Simulation summary

- triclinic CaGe$_{2}$O$_{5}$, Cu$_{Ge}$ (site 3 of 3), 1 out of 8: DFT (r2SCAN) lattice constant a 5.407 Å, lattice constant b 5.559 Å, lattice constant c 6.896 Å, mean distance from the doped site to its 4 nearest neighbours 1.825 Å, change in volume per atom 0.184 %
- monoclinic SnSSe (space group C2): hybrid DFT (HSE06) computed widest gap near the Fermi level 2.379 eV, computed gap between filled and empty levels 2.379 eV; vs measured: SnSSe (alloy, P-3m1): band gap 1.59 eV (nanostructure, diffuse reflectance)
- YAuSi (space group P63/mmc), neutral Au-on-Si antisite, 24-atom cell, from the pure elements: PET-OMAD-S (machine-learned potential) formation energy 1.1 eV
- rhombohedral W$_{4}$Nb$_{3}$ (space group R3): hybrid DFT (HSE06) density of states within about 0.4 eV of the Fermi level 0.527 states/eV per atom
- monoclinic AlTi$_{8}$S$_{9}$ (space group Cc), pair arrangement: intermediate: hybrid DFT (HSE06) density of states within about 0.4 eV of the Fermi level 0.231 states/eV per atom
- monoclinic Ta$_{2}$TiTe$_{4}$(110) slab (space group C2/m), thickness t = 3.5 Å: DFT (r2SCAN) (remark: doubtful: it includes the strain energy of another functional's geometry) surface energy 0.7 J/m2
- Pt2PdNi4 (space group R3m): r2SCAN+rVV10 density of states within about 0.4 eV of the Fermi level 0.838 states/eV per atom, spin polarisation near the Fermi level -58.46 %, largest spin moment on one atom 1.085 μB
- monoclinic AlIn$_{2}$(001) slab (space group C2/c), thickness t = 6.7 Å: PBEsol+D3(BJ) work function 4.1 eV